DFT results

monoclinic Si4Se5O in C2/m | HSE06 | calculated band gap E_g: 0.00 eV
monoclinic Ba2Bi2O5 in P21/c, uniaxial strain ∥ [010]: +0.75% | HSE06 | calculated lowest direct band-gap energy E_dir: 3.015 eV
CO2 in C2/c, at 6 GPa | rVV10 | conduction-band effective mass: 0.69 m_e
tetragonal Sr2NiO3Br in P4/nmm, fixed Sr2NiO3Cl cell | PBEsol | single-crystal elastic constant C13: 65.20 GPa | single-crystal elastic constant C33: 95.49 GPa | single-crystal elastic constant C44: 51.12 GPa | maximum local spin moment: 0.604 Bohr magnetons | Poisson's ratio ν_H in the Hill approximation: 0.274 | v_L (polycrystal): 5.229 km/s
cubic ZrIrCo4 in F-43m, uniaxial strain ∥ [001]: +1.5% | HISS | calculated band gap E_g: 0.00 eV
orthorhombic C2Cl2FNS in P212121, +1.2% isotropic strain within the (001) plane | r2SCAN+rVV10 | volume: 19.5 Å³ per atom [experiment: unstrained C2Cl2FNS (P212121): volume = 20.56 Å³/atom (193 K, diffraction)]
hexagonal Cr2Cu3Ge in P63/mmc | SevenNet-0 (machine-learned potential) (remark: not the ground state) | single-crystal elastic constant C44: 44.16 GPa | Poisson's ratio ν_H in the Hill approximation: 0.281 | v_L (polycrystal): 4.774 km/s | transverse sound velocity v_t of the polycrystalline aggregate: 2.634 km/s | Debye characteristic temperature from elastic data: 370.8 K
TaCu2 in Fd-3m, +1.6% biaxial strain in the (110) plane | ADP (force field) | ΔE vs. the undeformed cell: 3.208 meV atom⁻¹ | mean in-plane stress (negative in compression): 2.566 GPa